Simulation summary

monoclinic SnSiO$_{4}$ (space group P2), uniaxial [010] strain of -3% by PBEsol -> calculated band-gap energy 2.13 eV
NbSiC2 (space group P3m1), +1.5% uniaxial strain along [1-100] by AM05 -> calculated band-gap energy 0.00 eV
orthorhombic TiZrO$_{4}$ (space group Pmma) by HSE06 -> calculated band-gap energy 3.57 eV; vs observed: TiZrO4 (alloy, Pbcn): band gap = 3.65 eV (diffuse reflectance at room temperature)
LaBiAl2O6 (space group P4/mmm), on the lattice of LaYAl2O6 by r2SCAN -> calculated band-gap energy 3.64 eV
rocksalt YN by PBEsol (remark: doubtful: the gap is so narrow that the bands may be crossed or inverted) -> calculated band-gap energy 0.07 eV; vs observed: band gap = 1.5 eV
monoclinic NiCoZr$_{2}$Si$_{4}$ (space group Pm), +1.5% biaxial strain parallel to (001) by PBEsol -> calculated band-gap energy 0.00 eV
orthorhombic GaAl$_{3}$Sb$_{2}$As$_{2}$ (space group Fmm2) by PW91 -> calculated band-gap energy 0.49 eV
GeS (space group Ibam) by r2SCAN -> calculated band-gap energy 0.00 eV; vs observed: GeS (Pnma): band gap = 1.7 eV (approximate value)
MgSnSi2O7 (space group C2), +3.38% shear strain between [001] and [010] by HSE06@PBE -> calculated band-gap energy 5.08 eV
orthorhombic AlGaMgO$_{4}$ (space group Imma), (001)-plane biaxial strain: +3%, cell clamped out of plane by PBEsol -> calculated band-gap energy 3.37 eV
hexagonal MoWS$_{4}$ (space group P-6m2), -1.5% biaxial strain parallel to (0001) by PBE0@PBE -> calculated band-gap energy 1.98 eV; vs observed: unstrained MoWS4 (alloy, P63/mmc): band gap = 1.4 eV (photoluminescence at ambient conditions)
CsI (space group Pm-3m), on the lattice of TlI by B3LYP -> calculated band-gap energy 5.24 eV; vs observed: CsI (B2 (CsCl type), Pm-3m): band gap = 6.4 eV (at zero pressure)